Computed values

We ran r2SCAN on CaLaH5 (P4/mmm) and found that its calculated least direct gap is 2.38 eV.
We ran r2SCAN on LaCuSe2 (P2_1/c, No. 14) and found that its calculated least direct gap is 1.20 eV.
We ran HSE06 on Nd4PO4Cl (P-3m1, No. 164) (remark: 4f levels left out) and found that its calculated least direct gap is 1.65 eV.
When Li3OI (P6_3/mmc, No. 194) is calculated with HSE06, the calculated least direct gap is 3.57 eV.
We ran r²SCAN+rVV10 on NaLi2BiCl6 (R-3, No. 148) and found that its calculated least direct gap is 4.58 eV.
When wolframite-type scandium niobate is calculated with HSE06, the calculated least direct gap is 5.17 eV. When it is measured, the band gap is 4.8 eV (monoclinic wolframite-type, powder, UV-vis diffuse reflectance).
We ran r2SCAN on beta-Li3PO4 (Pmn21) and found that its calculated least direct gap is 6.94 eV. In the lab, Li3PO4 (Pnma) shows an optical gap of 8.37 eV (single crystal, 78 K, optical absorption edge at K = 100 cm-1).
When ThSnF6 (P21) is calculated with HSE06, the calculated least direct gap is 5.90 eV.
When aluminum phosphate (C2/c, No. 15) is calculated with HSE06, the calculated least direct gap is 7.49 eV.
When La2MgSnO6 (R-3, No. 148) is calculated with HSE06, the calculated least direct gap is 6.09 eV.
When Pb(AsF6)F3 (P-1, No. 2) is calculated with HSE06, the calculated least direct gap is 3.14 eV.
We ran HSE06 on alpha-LaS2 (P21/c) and found that its calculated least direct gap is 1.84 eV.
When CsBi2F7 (Pmmn, No. 59) (no spin) is calculated with r2SCAN, the calculated least direct gap is 4.62 eV.
When HfTe3O8 (Ia-3, No. 206) is calculated with HSE06, the calculated least direct gap is 5.23 eV.
When RbLuMo2O8 (P-3m1, No. 164) is calculated with HSE06, the calculated least direct gap is 5.58 eV.
We ran HSE06 on Rb2PdI4 (P4/mmm, No. 123) and found that its calculated least direct gap is 2.09 eV.